Crystal, Symmetry, Case, Theory, Remark, Result, measured
orthorhombic tridymite (SiO2), #20, "ε_biax = +2% in the (100) plane, all other strains zero", HSE06+BSE, -, binding energy of the first direct exciton 1.387 eV; refractive index n at 589 nm with electron-hole interaction 1.527, "unstrained SiO2 (quartz): refractive index = 1.544 (at 589 nm, single tabulated index); unstrained SiO2 (α-quartz, P3121): exciton binding energy = 0.6 eV (single crystal, approximate, absorption edge minus first exciton peak)"
Ga2InSbN4, #160, -, hybrid DFT (HSE06), -, D(E) averaged from about 0.2 eV below to about 0.2 eV above EF 0.200 states/eV per atom, -
In2LaO4I, #123, -, DFT-PBEsol, without LO-TO splitting, maximum zone-center phonon frequency (no LO-TO splitting) 503 cm-1, -
WZr, #227, -, DFT (r2SCAN), -, D(E) averaged from about 0.2 eV below to about 0.2 eV above EF 1.065 states/eV per atom; mean Fermi speed 5.387 10⁵ m/s, -
ZnNiPdCa2, #44, -, r²SCAN+rVV10, -, E_f -0.43 eV per atom, -
AlRbGeBr6, #149, -, DFT (r2SCAN), doubtful: two programs disagree under PBEsol, harmonic mean of the directional hole effective masses 3.606 m0, -
AlInP2, #156, (0001)-plane biaxial strain: +1.5%, DFT (r2SCAN), -, lattice constant a 4.068 Å; cell length c 6.563 Å; calculated density 3.597 g/cm3; nearest-neighbor distance averaged over all atoms 2.428 Å; minimum distance from P to its nearest neighbors 2.368 Å; longest P–neighbour distance in the first coordination sphere 2.565 Å, -
Cd2Mg4TeSe5, #1, -, revTPSS, -, electron effective mass m* 0.17 m0, -
ZrBa2Li2S5, #12, -, DFT (r2SCAN), -, minimum optical phonon frequency ω_min at the Γ point (imaginary modes negative) 34.55 cm-1; ε∞ (isotropic average) 5.356; long-wavelength index of refraction (isotropic average) 2.314, -
Ga2AlNAs2, Cm, -, DFT-PBEsol, -, volume 18.2 Å^3/atom, -
BeK2GeTe4, #82, -, DFT (r2SCAN), -, theoretical lowest direct bandgap 1.665 eV, -
PtNb2S4Se2, #156, -, MVS, -, D(E) averaged from about 0.2 eV below to about 0.2 eV above EF 0.481 states/eV per atom, -
LT-PtTiGe, -, pressure: 10 GPa, DFT-PBEsol, -, volume 16.4 Å^3/atom, -
6H-SiC, #186, (10-10)-plane biaxial strain: +0.5%, DFT-PBEsol, -, volume 10.4 Å^3/atom, "unstrained SiC (6-layer polytype, P63mc): volume = 10.36 Å³/atom (diffraction)"
CuNiSrSi, #187, -, DFT (r2SCAN), -, E_f -0.41 eV per atom, -
NiMgP, #187, -, SCAN, -, E_f -0.61 eV per atom, -
YLaS2, #123, -, SOGGA11, -, D(E) averaged from about 0.2 eV below to about 0.2 eV above EF 0.514 states/eV per atom; mean Fermi speed 7.158 10⁵ m/s, -
Al3Co2Ag, #123, -, HISS, -, D(E) averaged from about 0.2 eV below to about 0.2 eV above EF 0.241 states/eV per atom; G_VRH 92.39 GPa; VRH Young's modulus 229.2 GPa; elastic stiffness coefficient c11 341.3 GPa; elastic stiffness coefficient c12 57.83 GPa; elastic stiffness coefficient c13 98.31 GPa, -
CaTa2O6, C2/m, -, HISS, -, theoretical band gap 6.69 eV, CaTa2O6 (phase not stated): band gap = 4.0 eV
PdYAs, #187, -, SCAN, doubtful: it includes the strain energy of another functional's geometry, E_f -1.32 eV per atom, -
InGaNAs, Pm, -, SevenNet-l3i5 (machine-learned potential), -, Debye temperature (elastic) 238.1 K, -
ZrHf3Ge4Sb4, #107, pressure: 2 GPa, DFT (r2SCAN), -, D(E) averaged from about 0.4 eV below to about 0.4 eV above EF 0.315 states/eV per atom, -
CuIr2Hf3, #123, -, MS-PBEl, -, volume 16.9 Å^3/atom, -
marcasite-type FeSe2, #58, "ε_biax = +3% in the (010) plane, all other strains zero", PET-OMAD-S (machine-learned potential), -, E_strain 26.64 meV per atom; average in-plane stress (tensile positive) 8.352 GPa, -
PdFe4Ta, #216, -, DFT (r2SCAN), -, minimum optical phonon frequency ω_min at the Γ point (imaginary modes negative) 131.9 cm-1, -
Cu3Ti5, #229, -, PET-OMAD-S (machine-learned potential), -, volume 14.5 Å^3/atom, -
SrZn2GaSi, I4mm, -, PET-OMat-S (machine-learned potential), -, K0 55 GPa, -
Sc3YO8, #8, (010)-plane biaxial strain: -1.6%, hybrid DFT (HSE06), -, theoretical band gap 5.40 eV, -
ε-InSe, #187, uniaxial strain ε = +1% along [11-20], MACE-MPA-0+D3(BJ) (machine-learned potential), -, volume 30.3 Å^3/atom, -
NbHf, #227, -, hybrid DFT (HSE06), -, theoretical band gap 0.00 eV, "NbHf (phase not stated): band gap = 0 eV (a metal, no gap)"
Ga5PAs4, I-4m2, -, PET-OMAD-S+D3(BJ) (machine-learned potential), -, G_VRH 38.85 GPa; VRH Young's modulus 98.99 GPa; elastic stiffness coefficient c11 134.0 GPa; elastic stiffness coefficient c12 29.67 GPa; elastic stiffness coefficient c13 55.76 GPa; elastic stiffness coefficient c33 106.4 GPa, -
Pb2MgS3, #71, -, hybrid DFT (HSE06), doubtful: it includes the strain energy of another functional's geometry, E_f -0.84 eV per atom, -